DFT results

When neutral V$_{Y}$ in CsCl-type YAg (32 atoms/cell) is calculated with DFT (r2SCAN), the average outward relaxation of the first-neighbor shell around the defect is 0.147 Å and the max. displacement of host atoms is 0.169 Å.

We ran GAM on a thin film exposing the (100) face of SrCa$_{2}$Zn$_{2}$ (approximately 9 Å thick, indexed in the ordered unit cell, with Ba on the outermost Ca sites) (remark: doubtful) and found that its electronic density of states near the Fermi level (within about 0.2 eV) is 0.971 states/eV per atom.

We ran DFT (PBEsol) on MgPdO$_{3}$ (R$\bar{3}$, rhombohedral) and found that its average electronic part of the relative permittivity is 7.215 and its long-wavelength refractive index n$_{∞}$ averaged over polarisation directions is 2.686.

When a thin film exposing the (001) face of Ni$_{3}$GeSi$_{2}$ (approximately 8 Å in thickness, {101}-oriented in the parent tetragonal frame, platinum in place of the outermost nickel) is calculated with DFT (PBEsol), the average nearest-neighbor distance is 2.328 Å, the vertical distance between the top and bottom atoms is 7.142 Å and the substituent–host nearest-neighbor distance in the film is 2.309 Å.

When Ca$_{Sn}$ in NaCl-type tin telluride (1-in-16 replacement) is calculated with DFT (r2SCAN), the lattice parameter a is 6.378 Å, the mean distance between the dopant and its 6 nearest neighbours is 3.185 Å and the relative change in volume per atom is 0.309 %.

We ran DFT (r2SCAN) on ordered Ge$_{0.9}$Si$_{0.1}$ (I$\bar{4}$, tetragonal) and found that its calculated maximum gap around the Fermi energy is 0.574 eV and its calculated occupied-unoccupied gap is 0.574 eV.

When ordered In$_{0.2}$Ga$_{0.8}$As (Cm, monoclinic) is calculated with DFT (PBEsol) (remark: doubtful: the gap is so narrow that the bands may be inverted), the electron effective mass is 0.02 m₀.

We ran DFT (PBEsol) on the (100) Be$_{2}$SnGeP$_{4}$ surface (I$\bar{4}$, tetragonal) (7.9 Å thick) and found that its work function Φ is 5.06 eV.

We ran hybrid DFT (HSE06) on neutral V$_{Nb}$ (next to 6 Mn, 6 Nb and 2 Ru) in Nb$_{6}$Mn$_{5}$Ru (Immm, orthorhombic) (24 atoms/cell) and found that its electronic density of states near the Fermi level (within about 0.4 eV) is 0.310 states/eV per atom.

When S$_{O}$ (next to 1 Ga and 2 Ta) in gallium tantalate (GaTaO$_{4}$) (Cmmm, orthorhombic) (1-in-16 replacement) is calculated with rMS-RPBEl (remark: doubtful: it includes the strain energy of another functional's geometry), the energy of substitution is 3.66 eV.

We ran OFR2 on Au3Sn2 (Fdd2) (remark: doubtful: it includes the strain energy of another functional's geometry) and found that its E$_{form}$ is -0.08 eV atom⁻¹.

We ran r²SCAN+D3(BJ)+SOC on YRu2GeC (Cmcm) and found that its electronic density of states near the Fermi level (within about 0.4 eV) is 0.568 states/eV per atom.

When the (010) Cs$_{2}$AgCuO$_{4}$ surface (Amm2, orthorhombic) (7.8 Å thick) is calculated with DFT (PBEsol), the CBM depth below vacuum is 3.23 eV.

When Gd$_{V}$ in scheelite lutetium orthovanadate (1-in-4 replacement) is calculated with DFT (PBEsol), the calculated maximum gap around the Fermi energy is 2.069 eV and the calculated occupied-unoccupied gap is 0.000 eV. In the lab, undoped LuVO4 (I41/amd) shows a band gap of 3.87 eV (luminescence excitation spectra).

When neutral V$_{Ge}$ (10-fold site) in ordered TiSi$_{0.5}$Ge$_{1.5}$ (C222, orthorhombic) (36-atom supercell, elemental reference states) is calculated with hybrid DFT (HSE06) (remark: doubtful: it includes the strain energy of another functional's geometry), the E$_{f}$ is 1.72 eV.

When the (001) MgZn$_{2}$ surface (C2/c, monoclinic) (9.6 Å thick) is calculated with DFT (LDA), the electronic density of states near the Fermi level (within about 0.2 eV) is 0.272 states/eV per atom.

When As substituting for Se (site 2 of 3) in Zn6SSe5 (Pmm2) (1 in 10) is calculated with DFT (r2SCAN), the lattice parameter a is 3.946 Å, the b-axis length is 11.97 Å, the cell parameter along the c axis is 5.625 Å, the mean distance between the dopant and its 4 nearest neighbours is 2.403 Å and the relative change in volume per atom is -0.185 %.

We ran r²SCAN+rVV10 on the (11$\bar{2}$0) Co$_{6}$PdNi surface (P3m1, trigonal) (3.8 Å thick) and found that its net magnetic moment μ is 1.66 μB per atom.

When VPt$_{2}$Pd$_{6}$ (Fmmm, orthorhombic) is calculated with DFT (PBEsol), the electronic density of states near the Fermi level (within about 0.2 eV) is 1.070 states/eV per atom, the polycrystalline shear modulus in the Voigt-Reuss-Hill approximation is 80.19 GPa, the Young's modulus (Voigt–Reuss–Hill average) is 215.3 GPa, the Poisson's ratio (Hill) is 0.343, the longitudinal sound velocity v$_{l}$ (polycrystalline) is 4.918 km s⁻¹ and the polycrystalline transverse sound velocity is 2.407 km s⁻¹.

We ran DFT (r2SCAN) on Zn$_{Pd}$ in PdNi$_{3}$GeSi$_{3}$ (R3, rhombohedral) (1-in-4 replacement) and found that its lattice parameter a is 6.424 Å, its cell parameter along the c axis is 8.336 Å, its mean distance between the dopant and its 13 nearest neighbours is 2.658 Å and its relative change in volume per atom is 0.624 %.

When the (110) Y$_{2}$AuAg$_{3}$ surface (P4mm, tetragonal) (5.2 Å thick) is calculated with DFT (PBEsol), the electronic density of states near the Fermi level (within about 0.2 eV) is 0.874 states/eV per atom.

When neutral V$_{C}$ (next to 3 Al and 3 Ta) in Al$_{4}$Ta$_{2}$C$_{5}$ (C2/m, monoclinic) (33 atoms/cell) is calculated with HSE12, the electronic density of states near the Fermi level (within about 0.4 eV) is 0.106 states/eV per atom.

When neutral V$_{Al}$ (next to 12 Al) in TaAl$_{7}$ (Fm$\bar{3}$m, cubic) (64 atoms/cell) is calculated with hybrid DFT (HSE06), the electronic density of states near the Fermi level (within about 0.4 eV) is 0.520 states/eV per atom.

When a neutral S vacancy (next to 3 Ge) in SnGe6S3Te4 (Cm) (28-atom cell) is calculated with DFT (r2SCAN), the calculated maximum gap around the Fermi energy is 0.287 eV and the calculated occupied-unoccupied gap is 0.287 eV.